Computed values

Formula & Symmetry & Case & lab value & Theory & Remark & Result \\
\hline
Mg2Cd3S3Te2 & R3m & - & - & DFT (PBEsol) & - & shear modulus (Hill average) 15.20 GPa; Young's modulus (Hill average) 41.28 GPa; elastic constant C11 74.17 GPa; elastic constant C12 37.05 GPa; elastic constant C13 33.39 GPa \\
krypton (Kr) & Im-3m & - & Kr (solid, Fm-3m): electron mass 0.5 m_e (from Wannier series of methyl iodide impurity, impurity absorption spectra) & HSE06+D3 & - & mean electron effective mass 0.53 m_e \\
BaTeP2O8 & C2/m & - & - & MACE-MPA-0 (machine-learned potential) & - & shear modulus (Hill average) 23.02 GPa; Young's modulus (Hill average) 60.89 GPa; Poisson's ratio (Hill average) 0.323; longitudinal speed of sound in a polycrystal 4.680 km/s; transverse speed of sound in a polycrystal 2.396 km/s; elastic Debye temperature 319.1 K \\
C14H24N2NiO15P4 & C2/c & pressurized to 4 GPa & - & hybrid DFT (HSE06) & - & largest spin moment on one atom 1.736 μB \\
Bi & Pnma & - & Bi (R-3m): volume 35.07 Å³/atom (78 K, diffraction) & DFT (r2SCAN) & doubtful & volume 34.5 Å³/atom \\
SnTiCl6 & Fm-3m & - & - & DFT (LDA) & - & lowest optical phonon at the zone centre (negative if imaginary) -54.63 cm⁻¹ \\
Si3CSe8 & C2 & - & - & vdW-DF2 & - & bulk modulus 16 GPa \\
CrPt4Ni3 & I4/mmm & ε_[001] = -2.4%, uniaxial & - & PET-OMat-S (machine-learned potential) & - & volume 13.4 Å³/atom \\
LaCoZn3 & Pm-3m & at 5 GPa & - & PET-OMat-S (machine-learned potential) & - & volume 18.7 Å³/atom \\
Ag2CuTiSe4 & I-4 & - & - & SevenNet-l3i5 (machine-learned potential) & - & volume 25.4 Å³/atom \\
MnPt2Al & Cmmm & (010) in-plane biaxial strain of +3% & - & rVV10 & not the ground state & density of states within about 0.2 eV of the Fermi level 0.558 states/eV per atom; mean Fermi velocity 4.271 10⁵ m/s; spin polarisation near the Fermi level -7.76 %; largest spin moment on one atom 3.842 μB; magnetocrystalline anisotropy (positive for an easy axis) -0.461 meV/atom; magnetocrystalline anisotropy per volume (positive for an easy axis) -4.816 MJ/m³ \\
Hg5S3SeTe & R3m & - & - & DFT (PBEsol) & - & calculated band gap 0.00 eV \\
Sr2Pb3O8 & C2/m & - & - & DFT (PBEsol) & - & volume 16.4 Å³/atom \\
CaMg2Ru & Cmcm & - & - & DFT (LDA) & - & density of states within about 0.2 eV of the Fermi level 0.498 states/eV per atom \\
MgGeAl2In2O8 & Cm & - & - & GAM & - & mean electron effective mass 1.31 m_e \\
In4Ga3P5Sb2 & R3m & - & - & WC & - & density of states within about 0.4 eV of the Fermi level 0.408 states/eV per atom \\
ordered AlTe0.5Se0.5 & P3m1 & - & - & HSE06+D3 & - & bulk modulus 21 GPa \\
PdAgZnTl & F-43m & - & - & mBEEF & - & calculated band gap 0.00 eV \\
ZrMnO4 & P2_1/c & - & - & DFT (r2SCAN) & - & net magnetic moment 0.00 μB/atom \\
In3PAsSb & Pm & (001) in-plane biaxial strain of -1% & - & DFT (r2SCAN) & - & volume 29.2 Å³/atom \\
Sc2Hf2Pd9Pt3 & Cm & - & - & DFT (PBEsol) & - & formation energy -0.97 eV/atom \\
Ga2AlPAs2 & P3m1 & - & - & r2SCAN+D4 & doubtful: it includes the strain energy of another functional's geometry & formation energy -0.52 eV/atom \\
MnFePtCo & Imm2 & -3.6% uniaxial strain along [100], other dimensions held & - & HSE12s & doubtful: it relaxed to a cell whose proportions differ from the given one's by over 8% & calculated band gap 0.00 eV \\
ZnHgSb & P6_3mc & same cell size and shape as ZnAuSb & - & DFT (PBEsol) & doubtful & density of states within about 0.2 eV of the Fermi level 0.327 states/eV per atom \\